## Rh2CdPb2Ge (Fmm2)
SevenNet-0 (machine-learned potential) results
bulk modulus: 79 GPa

## B1 ClCs(001) surface, 10.3 Å thick layer
PBE results
surface energy: 0.09 J/m2

## Al2Ga2In4S3Se5 (Pm)
r2SCAN+rVV10 results
energy of mixing from In4Ga4S3Se5 and In4Al4S3Se5 in the Pm structure: -13.65 meV/atom

## As3BIn2(11-20) surface (P3m1), 4.1 Å thick layer
PBE+D3(BJ) results
remark: doubtful: it includes the strain energy of another functional's geometry
surface energy: 0.34 J/m2

## wurtzite GaAs (P63mc)
PBE results
calculated smallest direct gap: 0.147 eV
measured: GaAs (F-43m): band gap = 1.43 eV (bulk)

## TiSn4S10, Cl substituting for S (site 1 of 5) in a sheet, 10% Cl
PBEsol results
lattice constant a: 3.592 Å
lattice constant b: 31.96 Å
height between the outermost atoms: 3.024 Å
mean distance from the doped site to its 3 nearest neighbours: 2.648 Å
change in area per atom: 2.057 %

## AlCoO3 (R-3)
PBEsol results
volume: 8.5 Å³/atom

## ordered Cd0.5Zn0.5S (P3m1), neutral S-site vacancy (V_S) (next to 1 Cd and 3 Zn), supercell size: 32 atoms
PBEsol results
calculated widest gap near the Fermi level: 1.267 eV
calculated gap between filled and empty levels: 1.267 eV

## CNb2 (P-3m1), P atom occupying a C lattice site (P_C), 1/9 substitution
PBE results
lattice constant a: 3.173 Å
lattice constant c: 5.000 Å
mean distance from the doped site to its 6 nearest neighbours: 2.348 Å
change in volume per atom: 2.765 %

## ordered Ge0.8Si0.2 (I-4m2), neutral Ge-site vacancy (V_Ge) (site 2 of 5), 50-atom supercell, Si-rich conditions
PBEsol results
defect formation energy: 2.91 eV

## zincblende Si0.5Ge0.5(110) surface (F-43m), film thickness: 3.9 Å, termination: H
r2SCAN+rVV10 results
ionization energy: 5.14 eV

## Pt2Rh (P-3m1)
WC results
density of states within about 0.2 eV of the Fermi level: 1.920 states/eV per atom
mean Fermi velocity: 3.498 10⁵ m/s

## diamond (C)
WC results
shear modulus (Hill average): 511.5 GPa
Young's modulus (Hill average): 1103 GPa
elastic constant C11: 1037 GPa
elastic constant C12: 136.1 GPa
elastic constant C44: 556.7 GPa
Poisson's ratio (Hill average): 0.079
measured: shear modulus = 535.7 GPa (295 K, Voigt-Reuss-Hill average of measured elastic constants), Young's modulus = 1000 GPa (diamond, type IIa), C11 = 1079 GPa (single crystal, 300 K), C12 = 125 GPa (diamond, single crystal, 298 K, adiabatic), C44 = 574 GPa (diamond, single crystal, 300 K, inelastic X-ray scattering), Poisson's ratio = 0.07 (diamond, CVD)

## MoNb2Se8W (Pmm2), neutral He interstitial (He_i), 24-atom host supercell, chemical potentials taken from the elemental phases
r2SCAN+rVV10 results
remark: doubtful: it includes the strain energy of another functional's geometry
defect formation energy: 0.58 eV

## Se4SnTi (P21/m), two-dimensional (2D) nanosheet, 1 monolayer
r2SCAN+rVV10 results
remark: doubtful: it includes the strain energy of another functional's geometry
energy of formation: -0.77 eV/atom

## ordered CdSe0.8Te0.2 (Cm), neutral Se-site vacancy (V_Se) (site 1 of 4), 30-atom host supercell, chemical potentials taken from the elemental phases
MACE-MPA-0 (machine-learned potential) results
defect formation energy: 2.68 eV

## BiIn (F-43m), Pb atom occupying an In lattice site (Pb_In), 1/16 substitution
PBE results
density of states within about 0.4 eV of the Fermi level: 0.165 states/eV per atom

## CdSnTe4Tl2(100) surface (I-42m), 13.0 Å thick layer
PBE results
surface energy: 0.11 J/m2

## AlNbO4(100) surface (Cmmm), 9.5 Å thick layer
LDA results
work function: 6.89 eV

## Au2S3(010) surface (Fdd2), 3.5 Å thick layer
PBE+D4 results
electron affinity: 3.76 eV

## Cd3SeTe4Zn2 (F222)
r2SCAN results
density: 5.627 g/cm³
mean distance to the nearest neighbour: 2.684 Å
mean distance from Zn to its 4 nearest neighbours: 2.665 Å

## Ge3Si2Sn (P2), B atom occupying a Si lattice site (B_Si) (site 1 of 3), 1/8 substitution
PBEsol results
lattice constant a: 5.635 Å
lattice constant b: 5.720 Å
lattice constant c: 8.927 Å
mean distance from the doped site to its 4 nearest neighbours: 2.137 Å
change in volume per atom: -3.531 %

## As2CaCd2(11-20) surface (P-3m1), 8.9 Å thick layer
PBE+D3(BJ) results
electron affinity: 3.87 eV

## ordered PbS0.8Se0.2(100) surface (Immm), 4.3 Å thick layer
AM05 results
electron affinity: 3.02 eV